When BaO2 (I4/mmm) is measured, the highest zone-centre phonon is 843 cm⁻¹ (powder, Raman). When tetragonal BaO2 [I4/mmm] is calculated with r2SCAN meta-GGA (remark: without LO-TO splitting), the top optical phonon is 908 cm⁻¹.
We ran r2SCAN meta-GGA on monoclinic Zr2Sb2O7 [C2/c] (remark: without LO-TO splitting) and found that its top optical phonon is 722 cm⁻¹.
We ran r2SCAN+U on triclinic NaBa8Cu3(AsO4)7(SO4) [P1] (remark: without LO-TO splitting) and found that its top optical phonon is 1165 cm⁻¹.
We ran r2SCAN+U on Ba2MoO5 [Pna21] (remark: without LO-TO splitting) and found that its top optical phonon is 823 cm⁻¹.
We ran r2SCAN meta-GGA on monoclinic zinc hafnium tantalum oxide ZnHfTa2O8 [C2/c] (remark: without LO-TO splitting) and found that its top optical phonon is 849 cm⁻¹.
We ran r2SCAN+U on La2MoO6 [C2/c] (remark: without LO-TO splitting) and found that its top optical phonon is 853 cm⁻¹.
When BaCaH4 [P4/nmm] is calculated with r2SCAN meta-GGA (remark: without LO-TO splitting), the top optical phonon is 1092 cm⁻¹.
We ran r2SCAN meta-GGA on tetragonal strontium aluminum thorium oxide SrAl2ThO6 [I4/mmm] (remark: without LO-TO splitting) and found that its top optical phonon is 736 cm⁻¹.
When rhombohedral barium magnesium oxide Ba3MgO4 [R-3c] is calculated with r2SCAN meta-GGA (remark: without LO-TO splitting), the top optical phonon is 644 cm⁻¹.
When trigonal barium iridium oxide Ba3Ir2O9 [P-3m1] is calculated with r2SCAN meta-GGA (remark: without LO-TO splitting), the top optical phonon is 765 cm⁻¹.
When monoclinic Ca2MgTaO5F [Pc] is calculated with r2SCAN meta-GGA (remark: without LO-TO splitting), the top optical phonon is 816 cm⁻¹.
When scheelite ThGeO4 is calculated with HSE06 hybrid DFT (remark: without LO-TO splitting), the top optical phonon is 785 cm⁻¹.
When Ra3(AsO4)2 [P-3m1] is calculated with r2SCAN meta-GGA (remark: without LO-TO splitting), the top optical phonon is 844 cm⁻¹.
When Y2Hf2O7 pyrochlore is calculated with r2SCAN meta-GGA (remark: without LO-TO splitting), the top optical phonon is 811 cm⁻¹.
Experiment gives Y2O3 (Ia-3) a highest zone-centre phonon of 592 cm⁻¹ (powder, Raman). When A-type Y2O3 [P-3m1] is calculated with r2SCAN meta-GGA (remark: without LO-TO splitting), the top optical phonon is 504 cm⁻¹.